Computed values

We ran MACE-MPA-0 (machine-learned potential) on cubic TaP (Fm$\bar{3}$m) and found that its longitudinal speed of sound in a polycrystal is 5.291 km/s, its transverse speed of sound in a polycrystal is 2.803 km/s and its elastic Debye temperature is 379.9 K.
We ran SevenNet-0 (machine-learned potential) on fcc Au and found that its longitudinal speed of sound in a polycrystal is 2.840 km/s, its transverse speed of sound in a polycrystal is 0.665 km/s and its elastic Debye temperature is 86.04 K. In experiments on it, the longitudinal speed of sound is 3.251 km/s, the transverse speed of sound is 1200 m/s (293 K, hard drawn) and the Debye temperature is 175 K (from electrical resistivity).
When rocksalt VC (Fm$\bar{3}$m) is calculated with GFN1-xTB (tight binding), the longitudinal speed of sound in a polycrystal is 7.830 km/s, the transverse speed of sound in a polycrystal is 4.376 km/s and the elastic Debye temperature is 703.1 K.
We ran PBE+U on half-Heusler LuNiBi (remark: doubtful) and found that its longitudinal speed of sound in a polycrystal is 3.625 km/s, its transverse speed of sound in a polycrystal is 2.089 km/s and its elastic Debye temperature is 248.3 K.
We ran MACE-MPA-0 (machine-learned potential) on cubic TiRuTe (F$\bar{4}$3m) and found that its longitudinal speed of sound in a polycrystal is 5.537 km/s, its transverse speed of sound in a polycrystal is 2.536 km/s and its elastic Debye temperature is 316.0 K.
When L12 FeCu3 (Pm-3m) is calculated with MACE-MPA-0 (machine-learned potential) (remark: not the ground state), the longitudinal speed of sound in a polycrystal is 4.872 km/s, the transverse speed of sound in a polycrystal is 2.422 km/s and the elastic Debye temperature is 351.4 K.
When rocksalt CsF is calculated with PET-OMat-S+D3(BJ) (machine-learned potential), the longitudinal speed of sound in a polycrystal is 2.869 km/s, the transverse speed of sound in a polycrystal is 1.527 km/s and the elastic Debye temperature is 167.9 K. As measured, CsF (Fm-3m) has a Debye temperature of 245 K (from measurements near half the Debye temperature).
When Mg4ZrSnO8 (F-43m) is calculated with MACE-MPA-0 (machine-learned potential), the longitudinal speed of sound in a polycrystal is 7.009 km/s, the transverse speed of sound in a polycrystal is 3.695 km/s and the elastic Debye temperature is 540.8 K.
When TaMoCo4 (F-43m) is calculated with SevenNet-l3i5 (machine-learned potential), the longitudinal speed of sound in a polycrystal is 5.542 km/s, the transverse speed of sound in a polycrystal is 2.867 km/s and the elastic Debye temperature is 413.0 K.
We ran SevenNet-l3i5 (machine-learned potential) on rocksalt ScN (Fm$\bar{3}$m) and found that its longitudinal speed of sound in a polycrystal is 9.521 km/s, its transverse speed of sound in a polycrystal is 5.740 km/s and its elastic Debye temperature is 837.9 K. Experiment gives it a Debye temperature of 721 K.
When W3Ni (Pm-3m) is calculated with EAM (force field), the longitudinal speed of sound in a polycrystal is 3.665 km/s, the transverse speed of sound in a polycrystal is 1.678 km/s and the elastic Debye temperature is 224.1 K.
We ran PET-OMat-S (machine-learned potential) on Cr3PdN (Pm-3m) and found that its longitudinal speed of sound in a polycrystal is 5.984 km/s, its transverse speed of sound in a polycrystal is 3.543 km/s and its elastic Debye temperature is 516.2 K.
We ran rev-vdW-DF2 on C (Ia-3) and found that its longitudinal speed of sound in a polycrystal is 17.34 km/s, its transverse speed of sound in a polycrystal is 12.01 km/s and its elastic Debye temperature is 2184 K. In experiments on C (diamond, Fd-3m), the longitudinal speed of sound is 18 km/s (293 K), the transverse speed of sound is 12300 m/s and the Debye temperature is 2240 K.
We ran rev-vdW-DF2 on omega-phase Ti and found that its longitudinal speed of sound in a polycrystal is 6.455 km/s, its transverse speed of sound in a polycrystal is 3.541 km/s and its elastic Debye temperature is 459.0 K. In experiments on Ti (P63/mmc), the longitudinal speed of sound is 6.07 km/s (polycrystal, 295 K), the transverse speed of sound is 3.1 km/s (iodide titanium crystal bar) and the Debye temperature is 420 K (compiled low-temperature limit).
When cubic Pd (Fm$\bar{3}$m) is calculated with EAM (force field), the longitudinal speed of sound in a polycrystal is 4.658 km/s, the transverse speed of sound in a polycrystal is 2.027 km/s and the elastic Debye temperature is 278.2 K. In experiments on it, the longitudinal speed of sound is 4540 m/s (fcc, 293 K), the transverse speed of sound is 1900 m/s, or 1.9 km/s (fcc) and the Debye temperature is 283 K (calorimetric, low-temperature specific heat).
When beta-MgPd$_3$ is calculated with CHGNet 0.3.0 (machine-learned potential), the longitudinal speed of sound in a polycrystal is 4.152 km/s, the transverse speed of sound in a polycrystal is 1.614 km/s and the elastic Debye temperature is 217.6 K.
We ran MACE-MPA-0 (machine-learned potential) on cubic Co$_3$Fe (Pm$\bar{3}$m) and found that its longitudinal speed of sound in a polycrystal is 4.950 km/s, its transverse speed of sound in a polycrystal is 2.349 km/s and its elastic Debye temperature is 350.5 K.
When cubic NiCo$_2$Te$_4$ (Fd$\bar{3}$m) is calculated with PET-OMat-S (machine-learned potential), the longitudinal speed of sound in a polycrystal is 4.074 km/s, the transverse speed of sound in a polycrystal is 2.012 km/s and the elastic Debye temperature is 242.9 K.
When L12 ScIn$_3$ is calculated with MACE-MPA-0 (machine-learned potential), the longitudinal speed of sound in a polycrystal is 3.611 km/s, the transverse speed of sound in a polycrystal is 1.910 km/s and the elastic Debye temperature is 222.5 K.
We ran PET-OMAD-S (machine-learned potential) on LuGa3 (Pm-3m) and found that its longitudinal speed of sound in a polycrystal is 3.599 km/s, its transverse speed of sound in a polycrystal is 1.937 km/s and its elastic Debye temperature is 246.5 K. Experimentally, it has a Debye temperature of 232 K (cubic AuCu3-type, single crystal, calorimetric, specific heat).
When L12 Ag$_3$Au is calculated with SevenNet-l3i5 (machine-learned potential), the longitudinal speed of sound in a polycrystal is 3.345 km/s, the transverse speed of sound in a polycrystal is 1.353 km/s and the elastic Debye temperature is 173.9 K.
We ran SevenNet-0+D3(BJ) (machine-learned potential) on cubic CsPbI$_3$ and found that its longitudinal speed of sound in a polycrystal is 2.251 km/s, its transverse speed of sound in a polycrystal is 1.062 km/s and its elastic Debye temperature is 96.52 K.
When cubic Sr$_2$FeMnO$_6$ (Fm$\bar{3}$m) is calculated with PET-OMat-S (machine-learned potential), the longitudinal speed of sound in a polycrystal is 6.562 km/s, the transverse speed of sound in a polycrystal is 3.870 km/s and the elastic Debye temperature is 559.0 K.
When cubic ThFe$_2$ (Fd$\bar{3}$m) (lattice parameters set to ThOs$_2$ values) is calculated with PET-OMat-S (machine-learned potential), the longitudinal speed of sound in a polycrystal is 4.284 km/s, the transverse speed of sound in a polycrystal is 1.509 km/s and the elastic Debye temperature is 190.5 K.
We ran PET-OMat-S (machine-learned potential) on cubic La$_2$CrFeO$_6$ (Fm$\bar{3}$m) (remark: not the ground state) and found that its longitudinal speed of sound in a polycrystal is 5.037 km/s, its transverse speed of sound in a polycrystal is 3.648 km/s and its elastic Debye temperature is 509.5 K.
We ran MACE-MPA-0 (machine-learned potential) on cubic antiperovskite Ca$_3$NP and found that its longitudinal speed of sound in a polycrystal is 7.191 km/s, its transverse speed of sound in a polycrystal is 4.316 km/s and its elastic Debye temperature is 512.6 K.
We ran PET-OMAD-S (machine-learned potential) on B2 ScRu and found that its longitudinal speed of sound in a polycrystal is 5.190 km/s, its transverse speed of sound in a polycrystal is 2.525 km/s and its elastic Debye temperature is 336.3 K.
When NiCd3 (Pm-3m) is calculated with PET-OMat-S (machine-learned potential), the longitudinal speed of sound in a polycrystal is 3.518 km/s, the transverse speed of sound in a polycrystal is 1.305 km/s and the elastic Debye temperature is 167.7 K.
We ran GGA-PBEsol on cubic LiPbH$_3$ (Pm$\bar{3}$m) (lattice parameters set to LiBaH$_3$ values) and found that its longitudinal speed of sound in a polycrystal is 3.138 km/s, its transverse speed of sound in a polycrystal is 2.017 km/s and its elastic Debye temperature is 284.9 K.
When cubic Co (Fm$\bar{3}$m) is calculated with CHGNet 0.3.0 (machine-learned potential), the longitudinal speed of sound in a polycrystal is 4.472 km/s, the transverse speed of sound in a polycrystal is 2.244 km/s and the elastic Debye temperature is 339.4 K. When Co (Fm-3m) is measured, the Debye temperature is 410 K (cubic). When Co (hcp, P63/mmc) is measured, the longitudinal speed of sound is 5798 m/s (polycrystal) and the transverse speed of sound is 3037 m/s (polycrystal).
When half-Heusler HfPtGe is calculated with PET-MAD-S 1.6 (machine-learned potential), the longitudinal speed of sound in a polycrystal is 4.187 km/s, the transverse speed of sound in a polycrystal is 2.049 km/s and the elastic Debye temperature is 256.3 K.
When L12 LaSn$_3$ is calculated with GGA-PBEsol, the longitudinal speed of sound in a polycrystal is 3.733 km/s, the transverse speed of sound in a polycrystal is 2.064 km/s and the elastic Debye temperature is 229.9 K. Measurements on it find a Debye temperature of 205 K (calorimetric, experimental value quoted from Bucher et al.).